Cu9 Ni2 S16 Ta4 Zn1 (I4̄2m) by r2SCAN -> cell volume per atom 20.5 Å³/atom
Ca1 Cl6 Gd2 K1 O5 Y3 (Cm) by r2SCAN -> cell volume per atom 23.1 Å³/atom
Se5 Sr2 Y2 (C2/m) by r2SCAN -> cell volume per atom 30.8 Å³/atom
Mo1 Nb1 S5 Zr1 (P1) by r2SCAN+rVV10 -> cell volume per atom 18.7 Å³/atom
Sb1 Sc2 Te5 (P2/m) by r2SCAN+rVV10 -> cell volume per atom 32.2 Å³/atom
K8 O9 Pb2 (P1) by r2SCAN -> ΔH_f -1.32 eV/atom
Bi2 Mn1 Ni1 O6 (R3) by r2SCAN+U -> incompressibility 128 GPa
Al1 Mn1 N1 O5 Zr2 (P31m) by r2SCAN+U (remark: the magnetic order is undecided) -> net magnetic moment μ 0.00 Bohr magnetons per atom
B1 Mo1 N1 Zr1 (Cmcm) by the RPA on the bulk modulus (on r2SCAN's orbitals) -> B_RPA 294 GPa
As1 Sc3 Se6 (C2/m) by r2SCAN+rVV10 -> calculated density 4.53 g/cm3, formation energy with respect to competing phases 4 meV atom⁻¹, atomisation energy per atom 4.70 eV/atom
Th2TcAuSnTe (R3m) by HSE06 -> calculated E_g (direct) 0.51 eV
Be2 Fe1 Pt1 (I4/mmm) by r2SCAN -> ΔH_f -0.43 eV/atom
Al1 O4 P1 (P4̄n2) by HSE06 -> calculated E_g (direct) 7.62 eV
K1 La5 Li1 Mo1 O18 Tc4 (P2₁) by HSE06 -> cell volume per atom 12.6 Å³/atom
N1 Nb4 P3 (P6₃/mmc) by r2SCAN+rVV10 -> ΔH_f -1.11 eV/atom
Al1 Ir1 Mg1 Na1 O6 (C2) by HSE06 -> calculated bandgap energy 1.94 eV
Pt2 Sb3 V1 (P2₁/m) by r2SCAN+rVV10 -> calculated density 10.62 g/cm3, formation energy with respect to competing phases 76 meV atom⁻¹, atomisation energy per atom 4.72 eV/atom, electronic density of states at the Fermi level N(E_F) 0.37 per eV per atom
Co1 Ni2 P2 S2 Zn2 (P1) by r2SCAN+rVV10 (remark: the magnetic order is undecided) -> largest local moment 0.92 μB, magnetization 0.01 T, absolute value of the spin polarization at E_F 5 %, energy of the lowest non-ferromagnetic order relative to the ferromagnetic state -1 meV per magnetic atom
Ba2 Cr1 K1 O12 Ru2 Sr1 Ti1 (P2₁/m) by r2SCAN -> cell volume per atom 12.9 Å³/atom
r-BS (R3̄m) by diffusion Monte Carlo on cohesion (with LDA's fixed nodes) -> diffusion Monte Carlo cohesive energy 4.96 eV/atom
corundum-type Ti₂O₃ (R3̄c) by HSE06 -> calculated bandgap energy 0.42 eV [observed: band gap 0.1 eV]
Co1 P3 Si2 (Imm2), (0 5 1)-oriented surface, no spin by PBEsol -> surface energy σ 0.82 J m⁻²
Co1 Se4 Sr2 (P2₁/c) by r2SCAN -> ΔH_f -1.39 eV/atom
K1 N1 Se2 V2 (P4/mmm) by r2SCAN -> cell volume per atom 19.2 Å³/atom
Nb1 P1 (P6̄m2), no spin by r2SCAN+rVV10 -> calculated bandgap energy 0.00 eV [observed: Nb1 P1 (I41md): band gap 0 eV (a metal, no gap)]
YNiO3 (Pnma), (121) surface by r2SCAN -> surface energy σ 1.45 J m⁻²
O5 V2 Zr1 (Cmcm) by r2SCAN+U (remark: the magnetic order is undecided) -> net magnetic moment μ 0.50 Bohr magnetons per atom
As3 Sc4 (Pnma), (1 1 1)-oriented surface by r2SCAN+rVV10 -> surface energy σ 1.39 J m⁻²
O5 Zn3 Zr1 (Cmcm) by r2SCAN -> calculated density 6.59 g/cm3, formation energy with respect to competing phases 148 meV atom⁻¹, atomisation energy per atom 4.89 eV/atom
KAg3Se2 (C2/m) by r2SCAN+rVV10 -> calculated density 6.15 g/cm3, formation energy with respect to competing phases -4 meV atom⁻¹, atomisation energy per atom 3.14 eV/atom
tetragonal Mo₅Si₃ (I4/mcm), (1 1 1)-oriented surface by r2SCAN -> surface energy σ 2.60 J m⁻²
Ga3 N2 (Pm) by r2SCAN -> cell volume per atom 12.7 Å³/atom